Calculated properties

ordered GeS0.75Te0.25 (C2/m) was studied in PET-OMAD-S (machine-learned potential), where its bulk elastic modulus equals 65 GPa.
Within HSE06, zincblende Si0.5Ge0.5 (ε = +2.25% along [110], all other strain components zero) is found to have an average distance from each atom to its closest neighbor of 2.412 Å, a shortest Ge–neighbor distance in the first coordination shell of 2.412 Å and a longest Ge bond length in the first coordination shell of 2.432 Å.
Within PET-OMat-S (machine-learned potential), NiFeHf4 (P4/mmm) is found to have an atomic volume of 17.7 Å^3/atom.
Pd2Mo3V3 (R32) was studied in HSE06 (remark: without LO-TO splitting), where its highest Γ-point phonon frequency equals 248 cm^-1.
Within r2SCANh, AlSc2YN4 (Cmmm) ((010) in-plane biaxial strain of +1.2%) is found to have a theoretical bandgap energy of 1.27 eV.
Within PBEsol+DMFT, TlPd5 (Cmmm) is found to have a largest long-lived d-shell local moment in the paramagnetic state of 0.063 Bohr magnetons, a maximum equal-time d-shell moment of 0.693 Bohr magnetons and a quasiparticle mass renormalisation of 1.119.
ordered HfS1.5Te0.5 (P3m1) was studied in rVV10, where its C33 equals 39.77 GPa, its C44 equals 6.45 GPa and its Poisson's ratio (Voigt–Reuss–Hill average) equals 0.275.
In the lab, WO3 (P21/c) at ambient pressure shows a volume of 13.24 Å³/atom (diffraction). Within HSE06, WO3 (Pbcn) (at 6 gigapascals) is found to have an atomic volume of 12.5 Å^3/atom.
CrNb2CN2 (Immm) (-1.5% biaxial strain in the (010) plane) was studied in HSE06 (remark: doubtful), where its E_strained − E_unstrained equals 10.42 meV/atom.
MoYN3 (Ama2) ((010) in-plane biaxial strain of -0.75%) was studied in PBEsol (remark: without LO-TO splitting), where its highest Γ-point phonon frequency equals 919 cm^-1.
YInNa2IBr5 (P1) was studied in PET-MAD-S 1.6 (machine-learned potential), where its E_form equals -1.78 eV/atom.
ordered AlP0.5Sb0.5 (P3m1) (at 1 gigapascals) was studied in HSE06, where its theoretical bandgap energy equals 0.97 eV.
Within PET-OMat-S (machine-learned potential), RhTa (Pnma) is found to have an atomic volume of 16.1 Å^3/atom.
HgScOSe (C2/m) was studied in TM, where its mh* (harmonic average over directions) equals 0.633 m0.
Within HSE06, Pd2Ta3HfSb6 (Fmm2) is found to have an E_form of -0.32 eV/atom.
Within r2SCAN, Co4Rh5Ir (Cmmm) (remark: not the ground state; doubtful) is found to have an E_form of 0.04 eV/atom.
Within r2SCAN, AgTi2 (I4/mmm) (-1% uniaxial strain parallel to [100]) is found to have an atomic volume of 17.0 Å^3/atom.
Within PBEsol, RbFr2H3 (I4/mmm) ((100) in-plane biaxial strain of -3%) is found to have a theoretical direct gap Eg,dir of 1.812 eV.
BaZnCdO3 (Imm2) was studied in WC, where its atomic volume equals 14.7 Å^3/atom.
Within r2SCAN, HfTa2Mo (P4/mmm) is found to have an E_form of -0.03 eV/atom.
Within LDA, Ba3S2Se (P-3m1) is found to have an E_form of -2.18 eV/atom.
Mo2Si (I4/mcm) was studied in HSE03, where its atomic volume equals 14.3 Å^3/atom.
Zr2InScO4 (Cmmm) was studied in HSE06, where its theoretical bandgap energy equals 0.00 eV.
Pd2PtTi (Cmcm) was studied in PBEsol, where its Debye temperature (elastic) equals 352.8 K.